r²SCAN run on FeCo2 (I4/mmm, No. 139) finished: maximum local moment m_max = 2.99 Bohr magnetons, magnetization = 2.26 T, absolute spin polarisation at the Fermi level = 58 %, min(E_non-FM) − E_FM = 239 meV per magnetic atom
r²SCAN run on V2Mn3Co (P4/mmm) finished: maximum local moment m_max = 2.95 Bohr magnetons, magnetization = 0.79 T, absolute spin polarisation at the Fermi level = 24 %
r²SCAN run on HfTiF6 (Fm-3m, No. 225) finished: maximum local moment m_max = 1.37 Bohr magnetons, magnetization = 0.00 T, min(E_non-FM) − E_FM = -3 meV per magnetic atom
r²SCAN run on Lu5Co6Ni5 (R-3m, No. 166) (remark: the magnetic order is undecided) finished: maximum local moment m_max = 1.85 Bohr magnetons, magnetization = 0.39 T, absolute spin polarisation at the Fermi level = 43 %, min(E_non-FM) − E_FM = 0.0 meV per magnetic atom
r2SCAN+U+rVV10 run on Mn13Ge2I24 (P-3, No. 147) (remark: the magnetic order is undecided) finished: maximum local moment m_max = 4.62 Bohr magnetons, magnetization = 0.53 T, min(E_non-FM) − E_FM = 0.0 meV per magnetic atom
r2SCAN+U run on NiMnO3 (R3c, No. 161) finished: maximum local moment m_max = 2.62 Bohr magnetons, magnetization = 0.25 T, min(E_non-FM) − E_FM = -33 meV per magnetic atom; vs measured: NiMnO3 (R-3): ordered moment 2.2 μB (for Mn, neutron diffraction); NiMnO3 (ilmenite, R-3): saturation magnetisation 0.126 T (298 K)
r²SCAN run on DyMgNi4 (F-43m, No. 216) (remark: 4f moments left out; the magnetic order is undecided) finished: maximum local moment m_max = 0.08 Bohr magnetons, magnetization = 0.03 T, absolute spin polarisation at the Fermi level = 10 %, min(E_non-FM) − E_FM = 0.0 meV per magnetic atom
r2SCAN+U run on Cu2Ni2Mo3O12 (C2/c) finished: maximum local moment m_max = 1.71 Bohr magnetons, magnetization = 0.00 T, min(E_non-FM) − E_FM = -2 meV per magnetic atom
r²SCAN run on RhZr2N2Se2 (R-3m, No. 166) finished: maximum local moment m_max = 0.53 Bohr magnetons, magnetization = 0.10 T, absolute spin polarisation at the Fermi level = 80 %, min(E_non-FM) − E_FM = 5 meV per magnetic atom
r2SCAN+U run on BaNiP2O7 (P21/c) (remark: the magnetic order is undecided) finished: maximum local moment m_max = 1.72 Bohr magnetons, magnetization = 0.00 T, min(E_non-FM) − E_FM = -1 meV per magnetic atom
HSE06 run on Mg2NiO3 (P4/mmm, No. 123) finished: maximum local moment m_max = 1.70 Bohr magnetons, magnetization = 0.00 T, min(E_non-FM) − E_FM = -83 meV per magnetic atom
r²SCAN run on Co4N (Pm-3m) finished: maximum local moment m_max = 2.15 Bohr magnetons, magnetization = 1.58 T, absolute spin polarisation at the Fermi level = 78 %, min(E_non-FM) − E_FM = 120 meV per magnetic atom; vs measured: Co4N (Pm-3m): ordered moment 1.48 μB (film, for Co, 300 K, XMCD)
r²SCAN run on Ni3Se8 (R-3) (remark: the magnetic order is undecided) finished: maximum local moment m_max = 1.01 Bohr magnetons, magnetization = 0.05 T, absolute spin polarisation at the Fermi level = 40 %, min(E_non-FM) − E_FM = -45 meV per magnetic atom
r²SCAN run on Fe7Pd3 (P4/nmm, No. 129) (remark: the magnetic order is undecided) finished: maximum local moment m_max = 3.16 Bohr magnetons, magnetization = 0.00 T, absolute spin polarisation at the Fermi level = 0.00 %, min(E_non-FM) − E_FM = -3 meV per magnetic atom
r²SCAN run on MnScHf3N5 (R3m, No. 160) (remark: the magnetic order is undecided) finished: maximum local moment m_max = 4.07 Bohr magnetons, magnetization = 0.00 T, absolute spin polarisation at the Fermi level = 0.00 %, min(E_non-FM) − E_FM = -3 meV per magnetic atom
r2SCAN+U run on MgMnMo3O8 (P63mc) finished: maximum local moment m_max = 3.99 Bohr magnetons, magnetization = 0.00 T, min(E_non-FM) − E_FM = -6 meV per magnetic atom
r²SCAN run on Sr3Ru8O18 (C2/m) finished: maximum local moment m_max = 1.42 Bohr magnetons, magnetization = 0.24 T, absolute spin polarisation at the Fermi level = 95 %, min(E_non-FM) − E_FM = -11 meV per magnetic atom
r²SCAN run on Ca12TcIr11 (P-31m, No. 162) (remark: the magnetic order is undecided) finished: maximum local moment m_max = 0.83 Bohr magnetons, magnetization = 0.00 T, absolute spin polarisation at the Fermi level = 0.00 %, min(E_non-FM) − E_FM = 0.0 meV per magnetic atom
HSE06 run on Sr2CoSi2O7 (P-421m, No. 113) finished: maximum local moment m_max = 2.52 Bohr magnetons, magnetization = 0.00 T, min(E_non-FM) − E_FM = -3 meV per magnetic atom; vs measured: ordered moment 2.94 μB (single crystal, for Co, 2.3 K, single-crystal neutron diffraction), saturation moment per atom 0.2917 μB (single crystal, in a saturating field, 2 K, high-field magnetization up to 32 T)
r²SCAN run on Hf2Ti7VN10 (Pm, No. 6) finished: maximum local moment m_max = 1.54 Bohr magnetons, magnetization = 0.00 T, absolute spin polarisation at the Fermi level = 0.00 %, min(E_non-FM) − E_FM = -64 meV per magnetic atom
r²SCAN run on YIrO4 (P21/c) finished: maximum local moment m_max = 0.71 Bohr magnetons, magnetization = 0.00 T, min(E_non-FM) − E_FM = -41 meV per magnetic atom
r2SCAN+rVV10 run on Mn2SnO6 (P-31m, No. 162) finished: maximum local moment m_max = 2.43 Bohr magnetons, magnetization = 0.00 T, min(E_non-FM) − E_FM = -5 meV per magnetic atom
r2SCAN+U run on GdNiO2 (C2/m, No. 12) finished: maximum local moment m_max = 6.85 Bohr magnetons, magnetization = 0.00 T, min(E_non-FM) − E_FM = -7 meV per magnetic atom
r²SCAN run on LiTiZn2 (Fm-3m, No. 225) (remark: the magnetic order is undecided) finished: maximum local moment m_max = 0.39 Bohr magnetons, magnetization = 0.00 T, absolute spin polarisation at the Fermi level = 0.00 %, min(E_non-FM) − E_FM = -2 meV per magnetic atom